r2SCAN meta-GGA predicts that CaNiIn₂ (Cmcm) has an atomic volume of 21 Å^3/atom.
HSE12s predicts that ordered CaTa₁.₅Nb₀.₅Ru₃ (I4mm) has an atomic volume of 17 Å^3/atom.
r2SCAN+rVV10 gives Nb6NiCu (I4/mmm) an atomic volume of 16 Å^3/atom.
r2SCAN meta-GGA gives Hf₄Bi₃Sb₅ (Fmm2) an atomic volume of 25 Å^3/atom.
PET-OMat-S (machine-learned potential) gives CeTiGe (I4/mmm) an atomic volume of 22 Å^3/atom.
rev-vdW-DF2 gives Nb₃SnS₈ (Cm) an atomic volume of 20 Å^3/atom.
PET-OMat-S (machine-learned potential) predicts that Hf₈Sn (I4/mmm) has an atomic volume of 22 Å^3/atom.
r2SCAN meta-GGA predicts that ordered MgS₀.₂Te₀.₂Se₀.₆ (Cm) has an atomic volume of 27 Å^3/atom.
HSE06 hybrid DFT predicts that SrCa₅SeTe₅ (Cm) has an atomic volume of 32 Å^3/atom.
r2SCAN+rVV10 predicts that Ta6Mo (R-3) has an atomic volume of 17 Å^3/atom.
Stillinger-Weber (force field) gives ordered CdS₀.₅Te₀.₅ (Pmn2₁) an atomic volume of 29 Å^3/atom.
r2SCAN+D3(BJ) gives AlPSe₃ (R3) an atomic volume of 23 Å^3/atom.
HSE06 hybrid DFT predicts that ordered CuAl₀.₅Ga₀.₅O₂ (P2/m) has an atomic volume of 10 Å^3/atom.
r2SCAN meta-GGA gives Zr₃Ru₂NiGa₃ (P-62m) an atomic volume of 16 Å^3/atom.
r2SCAN meta-GGA predicts that NbVO₅ (P4/nmm) has an atomic volume of 13 Å^3/atom.
r2SCAN+D3(BJ)-ATM gives Li6Ac2AsP3 (Cm) an atomic volume of 19 Å^3/atom.
r2SCAN+D3(BJ) gives TaSn2S3Te3 (Cm) an atomic volume of 28 Å^3/atom.
r2SCAN+D3(BJ)-ATM predicts that Sr₂Pd₂Zn₃ (C2/m) has an atomic volume of 21 Å^3/atom.
SevenNet-0 (machine-learned potential) predicts that Zr₄Co₃NiGe₄ (I-42m) has an atomic volume of 16 Å^3/atom.
DFT-LDA predicts that CsAuS (Cmcm) has an atomic volume of 30 Å^3/atom.
GGA-PBEsol predicts that IrAuSn4 (P4/mmm) has an atomic volume of 23 Å^3/atom.
DFT-LDA gives zinc diselenide (ZnSe₂) (Fm-3m) an atomic volume of 21 Å^3/atom.
r2SCAN meta-GGA gives La4YSn3 (I4/mcm) an atomic volume of 32 Å^3/atom.
PET-OMat-S (machine-learned potential) predicts that quaternary Heusler MnRhCoSn (F-43m) has an atomic volume of 15 Å^3/atom.
GGA-PBEsol predicts that ordered ZnSe₀.₅Te₀.₅ (R3m) has an atomic volume of 25 Å^3/atom.
r2SCAN meta-GGA gives CaPdIn₄ (Cmcm) an atomic volume of 24 Å^3/atom.
SevenNet-0 (machine-learned potential) predicts that ScPd₄Au₃ (I4/mmm) has an atomic volume of 17 Å^3/atom.
r2SCAN meta-GGA gives Hf6AgSb2 (P-62m) an atomic volume of 21 Å^3/atom.
HSE06 hybrid DFT predicts that ordered KNi₂Te₀.₅Se₁.₅ (Amm2) has an atomic volume of 21 Å^3/atom.
In the lab, BiVO4 (I41/amd) shows a volume of 14.63 Å³/atom (diffraction). PET-OMat-S+D3(BJ) (machine-learned potential) predicts that tetragonal zircon BiVO4 (I41/amd) has an atomic volume of 15 Å^3/atom.
r2SCAN meta-GGA gives Y₃Sc₃P₂As₃Sb (Cm) an atomic volume of 23 Å^3/atom.
DFT-LDA gives AtBr2Cl (Cmc21) an atomic volume of 31 Å^3/atom.